First-principles data

1. ordered Ta<sub>0.2</sub>Nb<sub>0.8</sub>N (Amm2, no. 38), -1.6% biaxial strain in the (001) plane: PBEsol N(E) within ~0.2 eV of E<sub>F</sub> 0.110 states/eV per atom, strain energy 13.16 meV/atom, ⟨σ<sub>∥</sub>⟩ (tension positive) -12.71 GPa
2. AuLi2Cl3 (Cmcm): PBEsol mean atomic volume 18.4 Å³ per atom
3. Al3 Cd2 In1 O8 (Cm, no. 8): PBE calculated lowest direct bandgap 1.268 eV
4. α-quartz SiO2 (P3221): LDA mean atomic volume 11.4 Å³ per atom; vs measured: volume 12.58 Å³/atom (298 K, diffraction)
5. Sn (elemental tin) (Pm-3m, no. 221): r2SCAN+D3(BJ) mean atomic volume 27.9 Å³ per atom; vs measured: Sn (I41/amd): volume 27.05 Å³/atom (diffraction)
6. ordered In<sub>0.5</sub>Ga<sub>0.5</sub>S (P4/mmm, no. 123): PW91 (remark: without LO-TO splitting) highest-frequency Γ mode without LO–TO splitting 234 cm^-1
7. MoSTe (P-3m1), +1.6% biaxial strain in the (0001) plane: LDA calculated E<sub>gap</sub> 0.00 eV
8. In1 O7 Sc1 Si2 (C2, no. 5): HSE06 calculated E<sub>gap</sub> 5.24 eV
9. Ag1 Au1 Cu2 (P3m1, no. 156), -2.4% biaxial strain in the (10-10) plane: revPBE N(E) within ~0.2 eV of E<sub>F</sub> 0.302 states/eV per atom, average electron speed at the Fermi level 11.06 10⁵ m/s, ⟨σ<sub>∥</sub>⟩ (tension positive) -3.590 GPa
10. Ca1 F6 Sn1 (R-3, no. 148): LDA calculated lowest direct bandgap 5.536 eV
11. Ti2Ga (P63/mmc), at 7.5 GPa: PET-OMat-S (machine-learned potential) (remark: without LO-TO splitting) highest-frequency Γ mode without LO–TO splitting 315 cm^-1
12. Ag2 Ca1 O4 Si1 (I-42m, no. 121): SevenNet-0 (machine-learned potential) lowest zone-centre optic mode frequency (negative when imaginary) 60.72 cm^-1
13. As1 Ga1 In1 Sb1 (R3m, no. 160): PBE unit-cell parameter a 4.385 angstrom, c lattice constant 21.68 angstrom, density 5.259 g/cc, mean NN distance 2.655 angstrom, d<sub>min</sub>(As–first shell) 2.630 angstrom, distance from As to its farthest first-shell neighbor 2.671 angstrom
14. Ag4 Bi1 In1 (R3, no. 146): PET-OMat-S (machine-learned potential) (remark: without LO-TO splitting) highest-frequency Γ mode without LO–TO splitting 204 cm^-1
15. AgCu3O2 (Cmce), +2% uniaxial strain along [100]: PBE mean atomic volume 14.7 Å³ per atom
16. As1 Ga1 In1 P1 (R3m, no. 160), +2.4% biaxial strain in the (0001) plane: HSE06 calculated E<sub>gap</sub> 0.76 eV
17. Al3 B2 In1 N6 (P3m1, no. 156): HSE06@PBE calculated E<sub>gap</sub> 2.12 eV
18. Cr1 La4 Li1 O8 (Cmmm, no. 65): r2SCAN largest local spin magnetic moment μ<sub>spin</sub> 2.740 Bohr magnetons
19. Al6P5As (Cm): PBEsol formation energy per atom -0.55 eV per atom
20. HfTiO4 (Pmn21), at 4 GPa: PBE mean atomic volume 11.5 Å³ per atom
21. γ-cuprous bromide (F-43m, no. 216), +0.8% uniaxial strain along [110]: PBEsol calculated E<sub>gap</sub> 0.43 eV; vs measured: unstrained CuBr (F-43m): optical gap 2.97 eV (the lowest exciton, extrapolated to 0 K)
22. CdCuGa4O8 (F-43m): PBEsol N(E) within ~0.4 eV of E<sub>F</sub> 0.249 states/eV per atom, spin polarization near E<sub>F</sub> -72.84 %, largest local spin magnetic moment μ<sub>spin</sub> 0.590 Bohr magnetons
23. Cr6 N2 Pd1 Ru1 (P4/mmm, no. 123): PBE magnetic moment 0.43 μB per atom
24. CdZnS2 (P-4m2), -1% uniaxial strain along [110]: PBEsol hole effective mass m<sub>h</sub>* harmonically averaged over directions 0.330 mₑ, strain energy 0.241 meV/atom, uniaxial tensile stress (negative in compression) -0.359 GPa
25. Re1 S6 Se2 V3 (P3m1, no. 156): vdW-DF-cx N(E) within ~0.4 eV of E<sub>F</sub> 0.654 states/eV per atom, spin polarization near E<sub>F</sub> -5.19 %, largest local spin magnetic moment μ<sub>spin</sub> 0.684 Bohr magnetons
26. Cu (copper) (Im-3m, no. 229): PBE density 8.704 g/cc, mean NN distance 2.507 angstrom, unit-cell parameter a 2.894 angstrom, shortest Cu–X distance (X any atom) 2.507 angstrom; vs measured: Cu (fcc, Fm-3m): density 8.93 g/cm³
27. Co1 Hg1 Pb4 (I422, no. 97): PBE N(E) within ~0.2 eV of E<sub>F</sub> 0.891 states/eV per atom, spin polarization near E<sub>F</sub> -51.17 %, largest local spin magnetic moment μ<sub>spin</sub> 1.426 Bohr magnetons
28. NaFeO<sub>2</sub> (sodium ferrite) (C2/m, no. 12), -1% uniaxial strain along [001]: PBEsol magnetic moment 0.00 μB per atom; vs measured: unstrained NaFeO2 (R-3m): saturation moment per atom 1.25 μB (in a saturating field, pulsed-field magnetization to 25 T)
29. Sn3S2Se4 (P3m1): LDA mean atomic volume 23.6 Å³ per atom
30. Ag3 Cu1 Ni2 Sn2 (P-4m2, no. 115), +1.6% uniaxial strain along [100]: SevenNet-l3i5 (machine-learned potential) strain energy 0.694 meV/atom, uniaxial tensile stress (negative in compression) 0.855 GPa
31. Co2 Mn2 O9 V2 (P-3c1, no. 165): PBE+U formation energy per atom -2.00 eV per atom
32. Co1 Cu1 Pt1 (P3m1, no. 156): PW91 (remark: doubtful: it includes the strain energy of another functional's geometry) formation energy per atom 0.06 eV per atom